Computed values

- trigonal ordered MoS0.5Se1.5 [P3m1, trigonal], neutral Se on the S site (Se_S), 24-atom cell: rev-vdW-DF2 calculated widest DOS gap near the Fermi level EF 0.748 eV, calculated HOMO-LUMO gap 0.748 eV
- monoclinic BaYF5 [C2/c, monoclinic], La atom occupying an Y lattice site (La_Y), 1 in 4: PBE0 calculated widest DOS gap near the Fermi level EF 10.24 eV, calculated HOMO-LUMO gap 10.24 eV
- monoclinic SiO2 [P2_1/c, monoclinic], Ge atom occupying a Si lattice site (Ge_Si) (site 3 of 4), 1 in 16: rev-vdW-DF2 calculated widest DOS gap near the Fermi level EF 5.368 eV, calculated HOMO-LUMO gap 5.368 eV; vs measured: undoped SiO2 (amorphous, fused silica): band gap = 8.7 eV
- pyrite-type GeN2, O atom occupying a N lattice site (O_N), 1 in 16: HSE calculated widest DOS gap near the Fermi level EF 2.082 eV, calculated HOMO-LUMO gap 2.082 eV, total spin magnetic moment of the cell 1 Bohr magnetons, maximum local spin moment 0.559 Bohr magnetons
- orthorhombic ordered In0.75Al0.25P0.75As0.25 [Pmm2, orthorhombic], neutral P on the Al site (P_Al), 32-atom cell: HSE calculated widest DOS gap near the Fermi level EF 0.656 eV, calculated HOMO-LUMO gap 0.656 eV
- monoclinic ordered GaAs0.25Sb0.75 [Cm, monoclinic], neutral vacant Ga site (Vac_Ga) (site 3 of 6), 32-atom cell: HSE calculated widest DOS gap near the Fermi level EF 0.362 eV, calculated HOMO-LUMO gap 0.000 eV; vs measured: undoped GaAs0.25Sb0.75 (alloy, F-43m): band gap = 0.68 eV (polycrystal, 300 K, optical)
- gamma-GaSe [R3m], Au substituting for Ga (site 1 of 2), 1 in 14: HISS calculated widest DOS gap near the Fermi level EF 1.068 eV, calculated HOMO-LUMO gap 0.541 eV; vs measured: undoped GaSe (R3m): band gap = 2.0 eV
- TiIrCoSi [F-43m]: r2SCANh (remark: not the ground state) calculated widest DOS gap near the Fermi level EF 0.899 eV, calculated HOMO-LUMO gap 0.899 eV, maximum local spin moment 1.756 Bohr magnetons
- pyrochlore-type In2Si2O7, Cr atom occupying a Si lattice site (Cr_Si), 1 in 8: HISS (remark: doubtful) calculated widest DOS gap near the Fermi level EF 3.295 eV
- tetragonal BaSr3Sb2O [I4mm, tetragonal], N atom occupying an O lattice site (N_O), 1 in 5: GGA-PBEsol calculated widest DOS gap near the Fermi level EF 0.713 eV, calculated HOMO-LUMO gap 0.000 eV
- tetragonal ordered AgBr0.75I0.25 [I-42m, tetragonal]: r2SCANh calculated widest DOS gap near the Fermi level EF 2.255 eV, calculated HOMO-LUMO gap 2.255 eV; vs measured: AgBr0.75I0.25 (alloy, Fm-3m): band gap = 2.45 eV (4.2 K, analysis of the indirect optical absorption edge)
- InBN2 [I-42d], P substituting for N, 1 in 16: rSCAN calculated widest DOS gap near the Fermi level EF 1.601 eV, calculated HOMO-LUMO gap 1.601 eV
- monoclinic MgCd3Zn2O6 [Pm, monoclinic], Fe atom occupying a Zn lattice site (Fe_Zn) (site 1 of 2), 1 in 4: r²SCAN (remark: doubtful: the moment doesn't fit the electron count, so bands are partly filled on this k-mesh) calculated widest DOS gap near the Fermi level EF 0.566 eV, calculated HOMO-LUMO gap 0.000 eV
- Ge3Ga2Si31 [Fmm2], far pair: HSE calculated widest DOS gap near the Fermi level EF 0.507 eV, calculated HOMO-LUMO gap 0.000 eV
- monoclinic ordered PdTeSe0.5S0.5 [P2_1, monoclinic]: HSE calculated widest DOS gap near the Fermi level EF 0.557 eV, calculated HOMO-LUMO gap 0.557 eV
- orthorhombic Cd3Se2Te [Fdd2, orthorhombic], S atom occupying a Se lattice site (S_Se) (site 2 of 3), 1 in 8: HSE calculated widest DOS gap near the Fermi level EF 1.469 eV, calculated HOMO-LUMO gap 1.469 eV